Calculated properties

## hcp Co (0001), 18.1 Å film
WC results
magnetic moment: 1.61 Bohr magnetons per atom

## TaMoN2 (space group P-3m1), neutral N vacancy (site 2 of 2), 32-atom cell
r²SCAN results
electronic density of states near the Fermi level (within about 0.4 eV): 0.423 states/eV per atom

## zinc-blende InSb (110) (space group F4̄3m), 13.9 Å film
PBEsol results
remark: doubtful: it includes the strain energy of another functional's geometry
γ_surf: 0.44 J/m^2

## rock-salt LiH (110), 12.6 Å film
PBE results
electron affinity (EA): 1.36 eV

## Al (space group Fm3̄m), neutral native Al interstitial, 27-atom cell, from the pure elements
PET-OMAD-S (machine-learned potential) results
formation energy E_f: 3.89 eV

## C2 Nb1 Ta1 (112̄0) (space group R3̄m), 9.4 Å film
WC results
workfunction: 3.82 eV

## Mg1 O3 Si1 (space group R32), neutral vacancy on the Mg sublattice, 40-atom cell
PBEsol results
net spin magnetic moment per cell: 2 μB
largest local magnetic moment (spin contribution): 0.304 μB

## HfTiC2 (space group P4/mmm), (110) surface, 6.7 Å film
PW91 results
remark: doubtful: it includes the strain energy of another functional's geometry
γ_surf: 1.60 J/m^2

## Cd2 Hg1 S6 Zn3 (space group P1)
Stillinger-Weber (force field) results
bulk modulus B: 70 GPa

## Pt2GeSi (space group Pmc21), (010) surface, 12.0 Å film
rev-vdW-DF2 results
workfunction: 4.87 eV

## Cd1 Mg1 O3 Zn1 (space group P3̄m1)
LDA results
computed widest DOS gap near the Fermi level E_F: 0.536 eV
computed energy of the lowest unoccupied state relative to the highest occupied state: 0.536 eV

## BiGaCS (space group R3m)
HSE06@PBE results
computed E_g: 1.87 eV

## S1 Sn1 Te1 (001) (space group F4̄3m), 11.3 Å film
PBE results
workfunction: 5.15 eV

## laurionite-type HPbOBr
HSE06@PBE results
computed E_g: 4.03 eV

## Ge1 Sn1 (space group R3̄m)
PBEsol results
ΔE_f: 0.02 eV per atom

## MoP2 (space group C2/m), (100) surface, 3.7 Å film
r²SCAN results
remark: doubtful: it includes the strain energy of another functional's geometry
γ_surf: 1.50 J/m^2

## Cu1 Sn4 (110) (space group Ccce), 8.5 Å film
PBE results
workfunction: 4.02 eV

## Cd4 S3 Se1 (space group P4̄3m)
PBEsol results
remark: doubtful
static ε_r: 10.6

## As2 Mg3 P2 Sb2 (space group Cmm2), substitutional Si impurity at the As site, 12.5% Si
PBEsol results
length of lattice vector a: 8.624 Å
b-axis length: 8.838 Å
c: 6.233 Å
doped-site bond distance d_avg, averaged over the 5 nearest neighbours: 2.759 Å
atomic volume change ΔΩ/Ω_0: -0.352 %

## Si4GeC3 (space group P-43m)
r²SCAN results
ΔE_f: 0.16 eV per atom

## rock-salt SrS (110) (space group Fm3̄m), 8.5 Å film
SCAN results
ionisation energy: 4.36 eV

## cotunnite-type CaF₂ (001), 13.9 Å film
PBEsol results
ionisation energy: 7.69 eV
experiment: CaF2 (Fm-3m): ionisation energy = 11.96 eV (printed as work function, counted from valence band top)

## CLYC (Cs₂LiYCl₆), substitutional Rb impurity at the Cs site, 1 in 8
MACE-MPA-0+D3(BJ) (machine-learned potential) results
substitutional energy: 0.17 eV

## wurtzite ZnO (101̄0), 11.4 Å film
HSE06@PBE results
ionisation energy: 7.35 eV
experiment: ionisation energy = 8 eV ((10-10) face)

## γ-TiCu (001) (space group P4/nmm), 11.9 Å film
PET-OMat-S (machine-learned potential) results
γ_surf: 2.38 J/m^2

## Ge2 S3 Sn2 Te1 (space group Pm), atomically thin sheet, 2 layers
HSE06@PBE results
computed E_g: 0.60 eV

## I1 Si2 Y3 (space group P3̄m1)
PET-OMat-S (machine-learned potential) results
G_H: 26.69 GPa
VRH-averaged elastic modulus E: 66.17 GPa
elastic stiffness constant C11: 82.26 GPa
elastic stiffness constant C12: 26.24 GPa
elastic stiffness constant C13: 26.21 GPa
elastic stiffness constant C33: 62.53 GPa

## Ge10 Si5 Sn1 (space group Imm2)
PBE results
average volume per atom: 23.4 A^3/atom

## In1 Mg5 (space group P6̄2m), substitutional Sn impurity at the In site, 1 in 6
LAK results
remark: doubtful
electronic density of states near the Fermi level (within about 0.4 eV): 0.371 states/eV per atom

## Co1 Ir2 Ni5 Si8 (space group Pm)
PBEsol results
electronic density of states near the Fermi level (within about 0.4 eV): 0.296 states/eV per atom

## Mg2 O3 Zn1 (space group P3̄m1)
PBE results
computed direct band gap: 3.136 eV

## N1 Zr2 (001) (space group P4₂/mnm), 4.9 Å film
PBE results
electronic density of states near the Fermi level (within about 0.2 eV): 0.949 states/eV per atom